Calculated properties

According to r²SCAN+rVV10, Cu incorporated on the Mn sublattice in rhombohedral manganese sulfide (R3̄m) (substituted fraction x = 1/14) has a net spin moment of the cell of 4 μB and a largest spin moment on one atom of 4.319 μB. At the HSE06 level, CdI2-type hafnium disulfide shows a theoretical smallest direct gap of 2.682 eV. According to PET-MAD-S 1.6+D3(BJ) (machine-learned potential), wurtzite gallium phosphide(101̄0) (P6₃mc) (10.0 Å thick) has a surface energy of 0.94 J/m2. In the lab, GaP (F-43m) shows a surface energy of 2 J/m² (single crystal, (111) face, indentation bend fracture). According to r²SCAN+D3(BJ)-ATM, trigonal TiPBr (P3m1) has a hole mass (harmonic mean over directions) of 0.967 m_e. According to PBE+D3(BJ), Cl incorporated on the Se sublattice (site 1 of 2) in trigonal Bi₃Te₂Se (P3m1) (substituted fraction x = 1/6) (remark: doubtful) has a substitution energy of -0.12 eV. At the PBEsol level, body-centered cubic gold(110) (9.3 Å thick) shows a density of states within about 0.2 eV of the Fermi level of 0.327 states/eV per atom. According to LDA, the (11-20) surface of NaBiTe2 (R3m) (10.5 Å film) (remark: doubtful: it includes the strain energy of another functional's geometry) has a surface energy of 0.08 J/m2. According to PBEsol, tetragonal YInV₂O₈ (I4̄) has a static dielectric constant of 18.5. According to PBEsol, cubic ZrCoBi (F4̄3m) has a lattice constant a of 6.140 Å, a density of 10.30 g/cm³, a mean distance to the nearest neighbour of 2.659 Å and a mean distance from Bi to its 4 nearest neighbours of 2.659 Å. When it is measured, a = 6.174 Å (polycrystal, X-ray diffraction). At the r2SCAN level, trigonal ScCuS₂(112̄0) (P3m1) (5.6 Å thick) (remark: doubtful: it includes the strain energy of another functional's geometry) shows a surface energy of 0.80 J/m2. According to PET-OMat-S (machine-learned potential), Ga incorporated on the Ge sublattice in tetragonal WGeSi (I4mm) (substituted fraction x = 1/9) has a substitution energy of -0.11 eV. According to PBE, calcite-type scandium borate has a shear modulus (Hill average) of 78.68 GPa, a Young's modulus (Hill average) of 202.7 GPa, an elastic constant C11 of 320.8 GPa, an elastic constant C12 of 122.7 GPa, an elastic constant C13 of 100.8 GPa and an elastic constant C33 of 196.2 GPa. According to PET-OMat-S (machine-learned potential), tetragonal LaPdGa₃ (I4̄m2) has a formation energy of -0.71 eV/atom. According to PET-MAD-S 1.6 (machine-learned potential), trigonal Mg₂ZnO₃(101̄0) (P3̄m1) (10.4 Å thick) has a surface energy of 2.85 J/m2. According to r²SCAN+rVV10, the (010) surface plane of arsenopyrite (iron arsenic sulfide) (5.6 Å thick) (remark: doubtful) has an electron affinity of 4.75 eV. At the r²SCAN+rVV10 level, As incorporated on the Se sublattice (next to 3 Hf) in trigonal HfTaSe₄ (P3̄m1) (substituted fraction x = 1/16) (remark: doubtful: it includes the strain energy of another functional's geometry) shows a substitution energy of 1.96 eV.